First-principles data

## trigonal SnGeSi4(11-20) surface (P3m1), 8.1-Å-thick slab passivated with hydrogen
LDA results
electron affinity χ: 3.66 eV

## Sn3PbO4, neutral Pb vacancy in a sheet, 32-atom cell
PBEsol results
remark: doubtful
electron affinity χ: 4.36 eV

## Ge4STe2Se, freestanding sheet
HSE06 results
electron affinity χ: 3.16 eV

## GaAs, (110) film, about 10 Å thick, with Sb for the outermost As
HSE06@PBE results
electron affinity χ: 3.86 eV

## W4SeS7, neutral vacant S site (Va_S) (site 1 of 3) in a sheet, 36 atoms/cell
PBE results
remark: doubtful
electron affinity χ: 4.22 eV

## orthorhombic tin monoxide (SnO) (Pmn2_1), freestanding sheet, number of layers: 1
LDA results
remark: doubtful: it relaxed to a cell whose proportions differ from the given one's by over 8%
electron affinity χ: 3.33 eV
observed: SnO (P4/nmm): electron affinity = 3.8 eV (printed film about 4 nm thick, UPS)

## MgCd2O3 (P3m1), (11-20) surface, 5.2 Å film
PBE results
electron affinity χ: 4.25 eV

## monoclinic zirconium titanate (ZrTiO4) (C2/m), (100) slab, film 18.2 angstroms in thickness
LDA results
electron affinity χ: 4.71 eV

## orthorhombic In2BAs3(100) surface (Imm2), film 5.9 angstroms in thickness
RPBE results
electron affinity χ: 4.34 eV

## Cd3Hg2S4Se (R3m), (11-20) surface, 4.2 Å film
PBEsol+D3 results
electron affinity χ: 3.76 eV

## trigonal Cd2HgSeTe2(11-20) surface (P3m1), film 6.7 angstroms in thickness
PBE results
electron affinity χ: 3.99 eV

## ZrGeO4 (Cmmm), (010) surface, 13.4 Å film
PBE results
electron affinity χ: 6.06 eV

## Li2BiNbO6 (R-3), (11-20) surface, 7.7 Å film
LDA results
electron affinity χ: 6.21 eV

## polar orthorhombic zirconia(100) surface, film 5.3 angstroms in thickness
r2SCAN results
electron affinity χ: 3.40 eV
observed: ZrO2 (phase not stated): electron affinity = 2.4 eV

## HfTiO4 (I-4m2), (100) surface, 3.9 Å film
PBE results
electron affinity χ: 3.59 eV

## alpha-germanium selenide (Pnma), freestanding sheet, number of layers: 1
HSE06@PBE results
electron affinity χ: 3.14 eV
observed: GeSe (Pnma): electron affinity = 4.27 eV (ionisation energy less the band gap)

## monoclinic Ge2SSe (P2_1/m), freestanding sheet, thickness of 4 layers
rVV10 results
electron affinity χ: 3.75 eV

## tetragonal La2GaAlO6(100) surface (I4/m), film 8.1 angstroms in thickness
revPBE+D3(BJ) results
electron affinity χ: 2.69 eV

## trigonal GaAl2P3(11-20) surface (P3m1), film 3.8 angstroms in thickness
LDA results
electron affinity χ: 4.03 eV

## InCr3O4Cl4 (Pmm2), sheet, 1 layer
r2SCANh results
remark: doubtful
electron affinity χ: 4.23 eV

## InAlO3 (C2/m), (100) surface, 6.4 Å film
LDA results
electron affinity χ: 4.72 eV

## tetragonal GeSiO4(100) surface (P-42_1m), film 8.7 angstroms in thickness
PBEsol results
electron affinity χ: 5.60 eV

## orthorhombic LiCaN(010) surface (Pnma), film 5.4 angstroms in thickness
TPSS results
electron affinity χ: 2.53 eV

## InAl2N2As (P3m1), (11-20) surface, 3.5 Å film
r2SCAN+D3(BJ) results
electron affinity χ: 3.60 eV

## Sn2SiGe3 (Cm), (010) surface, 8.5 Å film, hydrogen-capped
r2SCAN results
electron affinity χ: 3.55 eV

## wurtzite indium antimonide(11-20) surface, film 4.6 angstroms in thickness
PBEsol results
electron affinity χ: 3.70 eV
observed: InSb (zincblende, F-43m): electron affinity = 4.59 eV (298 K)

## Sr2PbO4-type cadmium stannate(010) surface, film 5.0 angstroms in thickness
PBE results
electron affinity χ: 4.74 eV

## PbHgTe2 (R3m), sheet, 2 layers
SCAN results
remark: doubtful
electron affinity χ: 4.91 eV

## B1 cesium iodide(001) surface, film 3.8 angstroms in thickness
HSE06@PBE results
electron affinity χ: 1.28 eV
observed: CsI (Pm-3m): electron affinity = 0.1 eV

## monoclinic In4Te2SeS (Cm), freestanding sheet, number of layers: 1
rev-vdW-DF2 results
remark: doubtful
electron affinity χ: 4.49 eV

## α-germanium monosulfide, freestanding sheet, number of layers: 1
optB86b-vdW results
electron affinity χ: 3.47 eV
observed: GeS (Pnma): electron affinity = 4.11 eV (photoemission ionisation energy minus band gap)

## gamma-TaNO(001) surface, film 12.8 angstroms in thickness
HSE06@PBE results
electron affinity χ: 3.89 eV